Simulation summary

1. PdNi6 [No. 71], +0.8% isotropic strain within the (010) plane: PBEsol DOS near EF (about ±0.2 eV) 1.651 states/eV per atom, degree of spin polarisation around EF -79.85 %, maximum spin magnetic moment on a single atom 0.669 μ_B, strain energy per atom 0.880 meV per atom, avg. in-plane stress (+ = tension) 1.681 GPa
2. Sr2CoZn2F10 [No. 12]: PBE+U lattice parameter along the a axis 18.44 angstrom, unit-cell parameter b 6.050 angstrom, unit-cell parameter c 7.640 angstrom, interaxial angle β in the conventional cell 110.2 degrees
3. NiFe [No. 166], -0.8% isotropic strain within the (0001) plane: PBE lattice strain Δd/d0 of the (0001) planes 0.415 %
4. monoclinic ZrO2 [No. 14], +1.5% isotropic strain within the (001) plane: HSE06@PBE calculated direct band gap 5.556 eV [experiment: unstrained ZrO2 (monoclinic, P21/c): smallest direct gap = 5.3 eV (electron energy loss spectroscopy)]